DFT-PBE run on Ta2AsP (Imm2), +1% uniaxial strain along [010] finished: lattice constant a = 3.369 Å, lattice constant b = 3.455 Å, lattice constant c = 11.56 Å, density = 11.55 g/cm³, mean distance to the nearest neighbour = 2.563 Å, shortest distance from Ta to its first shell of neighbours = 2.530 Å
PBE+U run on AgFe₅F₁₂ (Cmmm) finished: lattice constant a = 6.929 Å, lattice constant b = 6.949 Å, lattice constant c = 9.926 Å
DFT (r2SCAN) run on Pd2GeSi (Pmn21), +0.75% biaxial strain in the (001) plane finished: lattice constant a = 3.489 Å, lattice constant b = 5.792 Å, lattice constant c = 6.167 Å, density = 8.355 g/cm³, mean distance to the nearest neighbour = 2.476 Å, shortest distance from Ge to its first shell of neighbours = 2.518 Å
DFT-PBEsol run on PtNiFe₂B₄ (Pm), -3% biaxial strain in the (001) plane finished: lattice constant a = 3.853 Å, lattice constant b = 3.019 Å, lattice constant c = 5.710 Å, density = 10.22 g/cm³, mean distance to the nearest neighbour = 1.938 Å, shortest distance from B to its first shell of neighbours = 1.796 Å
PBE+D3(BJ) run on Se (P3₁21), +2% uniaxial strain along [0001] finished: lattice constant a = 3.995 Å, lattice constant c = 5.236 Å, density = 5.436 g/cm³, mean distance to the nearest neighbour = 2.454 Å, shortest distance from Se to its first shell of neighbours = 2.454 Å, longest distance from Se to its first shell of neighbours = 2.454 Å; vs measured: unstrained Se (grey, P3121): density 4810 kg/m³; unstrained Se (hexagonal, P3121): a = 4.364, c = 4.959 Å (299 K, X-ray diffraction)
DFT-PBE run on SnP₃ (R3̄m), at 2 GPa finished: lattice constant a = 7.405 Å, lattice constant c = 10.46 Å, density = 4.246 g/cm³, mean distance to the nearest neighbour = 2.345 Å; vs measured: SnP3 (R-3m) at ambient pressure: a = 7.367 Å (XRD), density 4.1 g/cm³ (273 K)
DFT-PBEsol run on Ge3Si (P-4m2) finished: lattice constant a = 3.963 Å, lattice constant c = 5.603 Å, density = 4.643 g/cm³, mean distance to the nearest neighbour = 2.417 Å
DFT-PBE run on RuSrO₃ (I4/mcm) finished: lattice constant a = 5.562 Å, lattice constant c = 8.033 Å, density = 6.327 g/cm³, mean distance to the nearest neighbour = 2.115 Å, shortest distance from O to its first shell of neighbours = 2.000 Å, longest distance from O to its first shell of neighbours = 2.008 Å; vs measured: RuSrO3 (orthorhombic, Pnma): density 6.484 g/cm³
DFT-PBE run on omega-phase Ti finished: lattice constant a = 4.580 Å, lattice constant c = 2.832 Å, density = 4.636 g/cm³, mean distance to the nearest neighbour = 2.707 Å, shortest distance from Ti to its first shell of neighbours = 2.644 Å, longest distance from Ti to its first shell of neighbours = 2.999 Å; vs measured: a = 4.63, c = 2.81 Å (ω); Ti (hexagonal, P63/mmc): density 4.54 g/cm³
DFT-PBEsol run on AlIn₄BN₆ (P3m1) finished: lattice constant a = 3.352 Å, lattice constant c = 16.08 Å, density = 6.164 g/cm³, mean distance to the nearest neighbour = 1.946 Å
DFT-PBEsol run on Te₂V₂O₉ (Fdd2), -1.5% biaxial strain in the (001) plane finished: lattice constant a = 6.651 Å, lattice constant b = 27.58 Å, lattice constant c = 7.126 Å, density = 5.092 g/cm³, mean distance to the nearest neighbour = 1.788 Å, shortest distance from Te to its first shell of neighbours = 1.899 Å; vs measured: Te2V2O9 (Fdd2): a = 6.794, b = 28.01, c = 7.218 Å (diffraction, on the paper's own axes)
DFT-PBE run on HfTi2ZrN4 (P3m1), at 4.5 GPa finished: lattice constant a = 3.049 Å, lattice constant c = 10.55 Å, density = 8.239 g/cm³, mean distance to the nearest neighbour = 2.188 Å, mean distance from the Zr site to its 6 nearest neighbours = 2.249 Å
DFT-PBE run on ordered Sn₀.₇₅Ge₀.₂₅O₂ (Immm) finished: lattice constant a = 6.320 Å, lattice constant b = 6.713 Å, lattice constant c = 6.731 Å, density = 6.474 g/cm³, mean distance to the nearest neighbour = 1.992 Å
DFT-PBEsol run on Ag₅As (R32) finished: lattice constant a = 5.033 Å, lattice constant c = 13.91 Å, density = 10.03 g/cm³, mean distance to the nearest neighbour = 2.855 Å, shortest distance from As to its first shell of neighbours = 2.862 Å, longest distance from As to its first shell of neighbours = 2.906 Å
DFT (r2SCAN) run on Ga₂AlYN₄ (I4̄) finished: lattice constant a = 4.692 Å, lattice constant c = 9.172 Å, density = 5.121 g/cm³, mean distance to the nearest neighbour = 1.970 Å, shortest distance from N to its first shell of neighbours = 1.916 Å, longest distance from N to its first shell of neighbours = 2.217 Å
DFT (r2SCAN) run on Al₆Ru₃Ti (Amm2), +2% biaxial strain in the (010) plane finished: lattice constant a = 4.441 Å, lattice constant b = 4.296 Å, lattice constant c = 15.16 Å, density = 5.889 g/cm³, mean distance to the nearest neighbour = 2.567 Å, shortest distance from Ti to its first shell of neighbours = 2.657 Å
DFT (LDA) run on Nb₃Ti₂N₅ (P6̄m2), +0.8% biaxial strain in the (0001) plane finished: lattice constant a = 2.920 Å, lattice constant c = 13.79 Å, density = 7.251 g/cm³, mean distance to the nearest neighbour = 2.169 Å, shortest distance from Ti to its first shell of neighbours = 2.135 Å, longest distance from Ti to its first shell of neighbours = 2.171 Å
DFT-PBEsol run on LaAlO3 (Imma) finished: lattice constant a = 5.339 Å, lattice constant b = 7.539 Å, lattice constant c = 5.362 Å, density = 6.583 g/cm³, mean distance to the nearest neighbour = 2.010 Å, shortest distance from Al to its first shell of neighbours = 1.899 Å; vs measured: LaAlO3 (rhombohedral perovskite, R-3c): density 6.51 g/cm³
DFT-PBE run on LiAg2 (P-3m1) finished: lattice constant a = 2.921 Å, lattice constant c = 6.898 Å, density = 7.255 g/cm³, mean distance to the nearest neighbour = 2.787 Å
DFT-PBEsol run on rock-salt TiN, +0.75% uniaxial strain along [111] finished: lattice constant a = 4.209 Å, density = 5.511 g/cm³, mean distance to the nearest neighbour = 2.105 Å, shortest distance from Ti to its first shell of neighbours = 2.105 Å, longest distance from Ti to its first shell of neighbours = 2.105 Å, mean transverse strain = -0.192 %; vs measured: unstrained TiN (Fm-3m): a = 4.24 Å, density 5.43 g/cm³ (theoretical density)
DFT-PBE run on NiCo₄V₃Si₄ (Pm) finished: lattice constant a = 5.863 Å, lattice constant b = 3.567 Å, lattice constant c = 6.841 Å, density = 6.495 g/cm³, mean distance to the nearest neighbour = 2.322 Å, β of the conventional cell = 90.48 °
DFT (LDA) run on NiCoO₂ (P2/m), +2.4% biaxial strain in the (001) plane finished: lattice constant a = 3.072 Å, lattice constant b = 2.832 Å, lattice constant c = 4.015 Å, density = 7.114 g/cm³, mean distance to the nearest neighbour = 2.007 Å, shortest distance from Co to its first shell of neighbours = 2.007 Å
DFT-PBEsol run on Fe₁₃Ge₃ (Pm3̄m) finished: lattice constant a = 5.630 Å, density = 8.784 g/cm³, mean distance to the nearest neighbour = 2.426 Å; vs measured: a = 5.763 Å
DFT-PBEsol run on MnTe (Cmcm), +1.5% biaxial strain in the (001) plane finished: lattice constant a = 3.989 Å, lattice constant b = 7.458 Å, lattice constant c = 5.808 Å, density = 7.016 g/cm³, mean distance to the nearest neighbour = 2.770 Å, shortest distance from Te to its first shell of neighbours = 2.770 Å; vs measured: unstrained MnTe (hexagonal, P63/mmc): density 6 g/cm³ (298 K)